Calculated properties

compound & space group & system & experiment & functional & remark & result \\
\hline
ZnAgCd2 & Fm-3m, #225 & - & - & RPBE & - & D(E) averaged from about 0.2 eV below to about 0.2 eV above E_F 0.229 states/eV per atom; average Fermi velocity 13.84 10⁵ m/s \\
In5ScN6 & R3 & - & - & SevenNet-l3i5 (machine-learned potential) & - & volume 15.8 Å3/atom \\
tantalum(V) oxide (Ta2O5) & Cmmm, #65 & - & Ta2O5 (phase not stated): band gap = 4.2 eV (300 K) & HSE06@PBE & - & theoretical band-gap energy 4.01 eV \\
ordered Mg0.5Zn0.5Se & P4/mmm, #123 & +4.5% shear strain between [110] and [001] & - & LDA & doubtful & D(E) averaged from about 0.2 eV below to about 0.2 eV above E_F 0.163 states/eV per atom \\
KSbN2O8 & R-3, #148 & +3% biaxial strain in the (0001) plane, other dimensions held & - & PBE & - & strain energy 8.553 meV/atom; mean in-plane stress σ_∥ (positive = tensile) 3.670 GPa \\
CaZn2N2 & P-3m1 & on the lattice of SrZn2N2 & unstrained CaZn2N2 (crystalline CaZn2N2, P-3m1): band gap = 1.9 eV (powder, 300 K, optical absorption) & HSE06+D3(BJ) & - & theoretical E_g (direct) 1.254 eV \\
ZnB4In & Pmmm, #47 & - & - & r²SCAN & - & volume 10.2 Å3/atom \\
RhPt & R-3m & - & - & PBE & - & D(E) averaged from about 0.2 eV below to about 0.2 eV above E_F 1.763 states/eV per atom; average Fermi velocity 4.082 10⁵ m/s \\